MgAl2O6Te (R-3) was studied in r²SCAN+rVV10, where its modulus of elasticity in shear equals 42 GPa and its Young's modulus of elasticity equals 106 GPa. Within PBE, La2Lu4O9 (C2/m) is found to have an atomic volume of 14.6 Å³/atom. When TiCaF6 (R-3m) is measured, the volume is 16.99 Å³/atom (diffraction). TiCaF6 (R-3) was studied in r2SCAN, where its atomic volume equals 17.0 Å³/atom. Within r2SCAN, Fe2La2As3 (P2/c) is found to have a largest site-resolved magnetic moment of 3.03 Bohr magnetons, a J_s of 0.00 T, a magnitude of the spin polarization at the Fermi level of 0.0 % and an energy advantage of parallel spin alignment over the best alternative arrangement of -80 meV per magnetic atom.